DFT results

cubic BaTiO3 (#221) / DFT (PBE) / volume 13 Å³ per atom; vs experiment: volume 12.86 Å³/atom (diffraction)
LiIr3 (Imm2), Pd substituting for Ir (next to 8 Ir and 4 Li), 6.67% Pd / DFT (PBE) / density of states within about 0.4 eV of the Fermi level 0.653 states/eV per atom
LuGaO3 (#161), (11-20) face, 5.4 Å thick film / DFT (PBE) / calculated band gap 2.5 eV
Nb4V2C3N3 (#12), (100) face, 13.7 Å thick film / DFT (PBE) / density of states within about 0.2 eV of the Fermi level 0.509 states/eV per atom
Mo2SeS3 (Cm), sheet, 2 layers / PBE+D3(BJ) (remark: doubtful) / ionization energy 4.9 eV
ZrPtS2Se2 (#156), V_Se (q = 0) (next to 3 Pt), relative to the pure elements, supercell of 24 atoms / r2SCAN+D3(BJ) / formation energy 2.4 eV
TiNbAl4 (Amm2), (010) surface, 5.9 Å film / revPBE / density of states within about 0.2 eV of the Fermi level 0.749 states/eV per atom
Mn2AlB2 MAB phase (#65), (100) face, 7.2 Å thick film / DFT (PBEsol) / surface energy 3.5 J/m²
ScGaIn2O6 (#146) / HSEsol / calculated band gap 3.9 eV
Bi7SbTe12 (R3m) / PBE+D3(BJ) / energy of mixing from Bi2Te3 and Sb2Te3 in the R-3m structure 0.882 meV/atom
rocksalt AlN / HSE06 hybrid DFT / calculated band gap 6.0 eV; vs experiment: AlN (wurtzite, P63mc): band gap 6.1 eV (0 K)
3C-SiC (#216), (110) face, 13.9 Å thick hydrogen-passivated film / DFT (PBE) / distance between the film's outermost nuclei other than H 12.39 Å / shortest distance between two atoms other than H 1.879 Å
Ge7Si5 (#156) / r2SCAN meta-GGA / formation energy 0.0 eV per atom
ZrMoN2 (#187), (11-20) face, 4.5 Å thick film / DFT (PBEsol) / mean distance to the nearest neighbour 2.040 Å / distance between the film's outermost nuclei 3.031 Å / shortest distance between two atoms 2.010 Å
NbRu3Al2 (#65), (010) face, 12.7 Å thick film / DFT (PBEsol) / mean distance to the nearest neighbour 2.597 Å / distance between the film's outermost nuclei 10.63 Å / shortest distance between two atoms 2.572 Å
chalcopyrite LiGaSe2, (110) face, 6.2 Å thick film / DFT (PBEsol) / surface energy 0.5 J/m²
CuAl2S4, V_Cu (q = 0) in a sheet, relative to the pure elements, supercell of 28 atoms / PET-OMat-S (machine-learned potential) / formation energy 0.0 eV
CdZnO2 (Cmmm) / r2SCAN meta-GGA / shear modulus (Hill average) 20.19 GPa / Young's modulus (Hill average) 57.23 GPa / Poisson's ratio (Hill average) 0.418 / longitudinal speed of sound in a polycrystal 4.881 km/s / transverse speed of sound in a polycrystal 1.836 km/s / elastic Debye temperature 254.1 K
BAlN2 (P3m1), (11-20) surface, 4.3 Å film / MS2 / calculated smallest direct gap 2.195 eV
TiMo2 (#69) / DFT (PBEsol) (remark: doubtful: it includes the strain energy of another functional's geometry) / formation energy -0.1 eV per atom
Sc2Te3 (R-3m), sheet, 2 layers / DFT-LDA / cleavage energy 0.2 J/m²
LiZnSb (Cmc21), neutral Sb vacancy, 24-atom cell, from the pure elements / SevenNet-l3i5 (machine-learned potential) / formation energy 1.7 eV
CuAlI4 (#12), ultrathin sheet, 3 monolayers / HSE06 hybrid DFT / ionization energy 5.6 eV
BN (Fmm2), sheet, 3 layers / HSE06@PBE / electron affinity 1.4 eV; vs experiment: BN (cubic, F-43m): electron affinity -0.3 eV
ZrNb2CN2 (I4/mmm) / DFT (PBEsol) / volume 11 Å³ per atom
TaNbWS6 (#8) / PBE+D3(BJ) (remark: doubtful: the average over energy may be far from the value at the Fermi level itself, and can even change the other way) / density of states within about 0.4 eV of the Fermi level 0.378 states/eV per atom
cubic Rb2SnBr6, (111) face, 6.4 Å thick film / DFT-LDA / calculated band gap 1.6 eV
Rb2Pd3Se4 (#70), (010) face, 11.1 Å thick film / DFT (PBE) (remark: doubtful: it includes the strain energy of another functional's geometry) / surface energy 0.7 J/m²
MgCd4ZnSe6 (#6), Sb_Se (site 2 of 6), 1/12 substitution / PBEsol+D3(BJ) (remark: doubtful: the moment doesn't fit the electron count, so bands are partly filled on this k-mesh) / net spin moment of the cell 0.553 μB / largest spin moment on one atom 0.246 μB
RbLuS2 (#166), Rb_i (q = 0), relative to the pure elements, supercell of 28 atoms / r2SCAN+rVV10 (remark: doubtful: it includes the strain energy of another functional's geometry) / formation energy 3.0 eV
LiCuPb (#194), (11-20) face, 4.7 Å thick film / r2SCAN meta-GGA / calculated band gap 0.0 eV
Pt2SSeTe2 (#156), (11-20) face, 7.8 Å thick film / PET-OMat-S (machine-learned potential) / surface energy 0.8 J/m²